{"formula": "fcc copper", "expt.": "volume 11.81 Å³/atom (diffraction)", "xc": "GFN1-xTB (tight binding)", "volume [Å3/atom]": 14}
{"formula": "Co2PdPt2Mn", "sg": "#99", "xc": "GGA-PBEsol", "remark": "doubtful", "spin polarisation near the Fermi level [%]": 8.40, "magnetocrystalline anisotropy energy (positive for an easy axis) [meV per atom]": 0.515, "MAE per unit volume (positive for easy-axis anisotropy) [MJ/m³]": 6.367}
{"formula": "Al3B3N3SbP2", "sg": "P31m", "case": "-0.75% biaxial strain in the (0001) plane", "xc": "PET-OMat-S (machine-learned potential)", "volume [Å3/atom]": 12}
{"formula": "Si2H2Cl4", "sg": "#14", "xc": "r²SCAN", "calculated energy band gap [eV]": 5.0}
{"formula": "TaLaMgBaO6", "sg": "#216", "xc": "HSE", "calculated energy band gap [eV]": 5.1}
{"formula": "LaFCl2", "sg": "#160", "xc": "HSE06+D3", "remark": "doubtful: two programs disagree under rev-vdW-DF2", "calculated lowest direct band-gap energy E_dir [eV]": 6.197}
{"formula": "HfCo2NiO6", "sg": "#146", "case": "(0001) in-plane biaxial strain of +2.4%", "xc": "GGA-PBEsol", "mean biaxial stress (tension positive) [GPa]": 7.082}
{"formula": "C10H10O4Te2", "sg": "#2", "case": "pressure: 1.5 GPa", "xc": "HSE06+D3", "length of lattice vector a [Å]": 5.425, "b-axis lattice constant [Å]": 6.613, "lattice constant c [Å]": 8.116, "ρ [g/cm3]": 2.742, "average nearest-neighbor distance [Å]": 1.198, "shortest Te–neighbor distance in the first coordination shell [Å]": 2.093}
{"formula": "Cd3Sn2CaO6", "sg": "#99", "xc": "LDA", "volume [Å3/atom]": 18}
{"formula": "Sr4Ba2N3H3", "sg": "#12", "case": "(010) in-plane biaxial strain of +1.5%", "xc": "PET-MAD-S 1.6 (machine-learned potential)", "total energy per atom referenced to zero strain [meV per atom]": 2.134, "mean biaxial stress (tension positive) [GPa]": 1.079}
{"formula": "hafnium nitride (HfN)", "sg": "#189", "case": "(0001) in-plane biaxial strain of +1.5%", "xc": "r²SCAN", "remark": "doubtful: the average over energy may be far from the value at the Fermi level itself, and can even change the other way", "near-Fermi-level density of states (DOS, window half-width ≈ 0.2 eV) [states/eV per atom]": 0.585}
{"formula": "Mo5W4Nb", "sg": "#123", "case": "-2% strain applied along the [001] axis", "xc": "r²SCAN", "near-Fermi-level density of states (DOS, window half-width ≈ 0.2 eV) [states/eV per atom]": 0.555, "total energy per atom referenced to zero strain [meV per atom]": 9.511, "applied uniaxial stress (σ > 0 for tension) [GPa]": -9.394}
{"formula": "CuTa2CS2", "sg": "#156", "xc": "SevenNet-0 (machine-learned potential)", "volume [Å3/atom]": 15}
{"formula": "CdAgTlS2", "sg": "#13", "xc": "GGA-PBEsol", "formation enthalpy [eV per atom]": -0.3}
{"formula": "AlPt2Mg", "sg": "#123", "case": "+1% strain applied along the [001] axis", "xc": "r²SCAN", "length of lattice vector a [Å]": 2.897, "lattice constant c [Å]": 7.146, "ρ [g/cm3]": 12.23, "average nearest-neighbor distance [Å]": 2.664, "shortest Mg–neighbor distance in the first coordination shell [Å]": 2.836, "longest Mg–X distance (X = first-shell neighbor) [Å]": 2.897}
{"formula": "HgTe", "sg": "P3221", "expt.": "HgTe (zincblende, F-43m): density 8.21 g/cm³", "xc": "HSE", "length of lattice vector a [Å]": 4.730, "lattice constant c [Å]": 10.34, "ρ [g/cm3]": 8.162, "average nearest-neighbor distance [Å]": 2.699, "shortest Hg–neighbor distance in the first coordination shell [Å]": 2.699, "longest Hg–X distance (X = first-shell neighbor) [Å]": 2.699}
{"formula": "Sn6AgNi", "sg": "#147", "xc": "GGA-PBEsol", "near-Fermi-level density of states (DOS, window half-width ≈ 0.4 eV) [states/eV per atom]": 0.446, "ω_max(Γ) of the simulation cell [cm^-1]": 221.1, "energy relative to the ordered R-3 structure [meV per atom]": 22.23}
{"formula": "PtPdCo6Cr8", "sg": "#10", "xc": "r²SCAN", "polycrystalline P-wave velocity [km/s]": 6.287, "transverse elastic wave velocity in the polycrystal [km/s]": 3.465, "elastic Debye temperature θD [K]": 497.9}
{"formula": "Ni3CaSi2", "sg": "#191", "xc": "GGA-PBEsol", "formation enthalpy [eV per atom]": -0.7}
{"formula": "Ga5RuU", "sg": "#123", "case": "shear strain of +3.6% between the [110] and [001] directions", "xc": "r²SCAN", "remark": "not the ground state; doubtful: the cells may be in different spin or electronic states, so their differences needn't come from the stated change", "total energy per atom referenced to zero strain [meV per atom]": -2.770}
{"formula": "AlInNa2Te4", "sg": "#82", "xc": "vdW-DF3-opt2", "calculated energy band gap [eV]": 1.6}
{"formula": "carbon dioxide (CO2)", "sg": "#64", "case": "pressure: 0.5 GPa", "xc": "optB86b-vdW", "lowest zone-centre optic mode frequency (negative when imaginary) [cm^-1]": 69.34}
{"formula": "D022 niobium trialuminide", "sg": "#139", "case": "(110) in-plane biaxial strain of -1%", "expt.": "unstrained NbAl3 (tI8 (Al3Ti type), I4/mmm): band gap 0 eV (a metal, no gap)", "xc": "LDA (VWN)", "calculated energy band gap [eV]": 0.0}
{"formula": "Cd5ZnSSe5", "sg": "P3m1", "xc": "HSE", "calculated energy band gap [eV]": 1.6}